We ran HSE06 on Bi2FeAlO6 (P4/mmm) (under an applied pressure of 6 GPa) (remark: doubtful) and found that its maximum local spin moment is 0.847 μ_B.
When MgCo3O4 (P3m1) is calculated with r²SCANh (remark: not the ground state), the maximum local spin moment is 2.467 μ_B.
We ran mBJ on CoNiF4 (Cmmm) (+1.2% (001) biaxial strain) and found that its maximum local spin moment is 2.855 μ_B.
We ran PW91 on La2MnAlO6 (P4/mmm) and found that its maximum local spin moment is 3.139 μ_B.
When KSrCoO3 (Cmce) is calculated with PBE+U, the maximum local spin moment is 2.870 μ_B.
When Mg3Cr2Si (Fd-3m) is calculated with PBE, the maximum local spin moment is 2.210 μ_B.
We ran PBEsol+U on cubic perovskite potassium nickel trifluoride (Pm-3m) (+2.4% strain applied along the [110] axis) and found that its maximum local spin moment is 1.804 μ_B. Experimentally, unstrained KNiF3 (perovskite, Pm-3m) has an ordered moment of 1.9 μB (for Ni, neutron diffraction).
When Tl2In2V2O7 (P-3m1) is calculated with r2SCAN, the maximum local spin moment is 0.000 μ_B.
When a 2D slab of VSn2PtS8 (biaxial in-plane strain ε = +1.6%) is calculated with r2SCAN, the maximum local spin moment is 1.036 μ_B.
We ran PBEsol on pyrophanite (MnTiO3) (R-3) (-4.5% biaxial strain in the (0001) plane) and found that its maximum local spin moment is 4.104 μ_B, its strain-induced change in total energy is 47.60 meV atom⁻¹ and its ⟨σ_∥⟩ (tension positive) is -16.23 GPa. As measured, unstrained MnTiO3 (R-3) has an ordered moment of 4.55 μB (powder, for Mn, 4.2 K, neutron diffraction).
We ran r²SCANh on Cs2MnSe2 (Ibam) (on the lattice of Cs2MnTe2) and found that its maximum local spin moment is 4.485 μ_B.
When Gd3Pt2Ga5Ge4 (Immm) is calculated with PBE+U, the maximum local spin moment is 6.930 μ_B.
When MnZnOTe (P3m1) is calculated with HSE06, the maximum local spin moment is 4.577 μ_B.
We ran HSEsol on RbYCr2O6 (P4/mmm) (uniaxially strained by -3.6% along [100], zero transverse strain) and found that its maximum local spin moment is 1.772 μ_B.
When LiFePO4 (I-4) (spins ferromagnetic) is calculated with PBEsol, the maximum local spin moment is 3.473 μ_B. In the lab, LiFePO4 (olivine, Pnma) shows an ordered moment of 3.93 μB (single crystal, for Fe, 10 K, single-crystal neutron diffraction).
When K4MnPtF12 (R-3m) is calculated with HSE06, the maximum local spin moment is 2.571 μ_B.
We ran WC on Fe (iron) (Fm-3m) (remark: doubtful) and found that its maximum local spin moment is 0.593 μ_B. Measurements on Fe (γ (fcc), Fm-3m) find an ordered moment of 0.7 μB (for Fe, approximate, metastable γ-Fe at low temperature).
When a 2D slab of MnPS3 (manganese phosphorus trisulfide) (constrained to the MnPSe3 lattice) is calculated with LDA, the maximum local spin moment is 4.631 μ_B.
We ran PBE on MnB3C (P21/c) and found that its maximum local spin moment is 0.000 μ_B.
We ran r2SCAN on Tl2In2Cr2O7 (P-3m1) and found that its maximum local spin moment is 1.470 μ_B.
When AgEuHfWO6 (F-43m) (on the lattice of NaEuHfWO6) is calculated with PBEsol, the maximum local spin moment is 6.710 μ_B.
We ran PBEsol on Ba3Mn2O8 (barium manganate(V)) (R-3m) (+0.5% strain applied along the [0001] axis) and found that its maximum local spin moment is 1.574 μ_B, its strain-induced change in total energy is 0.110 meV atom⁻¹ and its σ_uniaxial (tensile > 0) is 0.584 GPa.
We ran r2SCAN on MgV2O5 (Cmcm) and found that its maximum local spin moment is 1.040 μ_B.
We ran LDA on rhombohedral nickel trifluoride (R-3c) and found that its maximum local spin moment is 0.778 μ_B.